First-principles data

According to the learned potential PET-MAD, at its own relaxed structure and not DFT's, mercury indium sulfide [I-4] has a volume per atom (ML potential) of 26.25 Å³ per atom, a formation energy predicted by a machine-learning potential of -0.602 eV per atom and an energy above competing phases from a machine-learned potential of 37 meV per atom. When HgIn2S4 (Fd-3m) is measured, the volume is 22.57 Å³/atom (diffraction).
At the the learned potential PET-OMATPES, at its own relaxed structure and not DFT's level, Br3Cl2K3Mn [P63/mcm] shows a volume per atom (ML potential) of 28.73 Å³ per atom, a formation energy predicted by a machine-learning potential of -1.816 eV per atom and an energy above competing phases from a machine-learned potential of 81 meV per atom.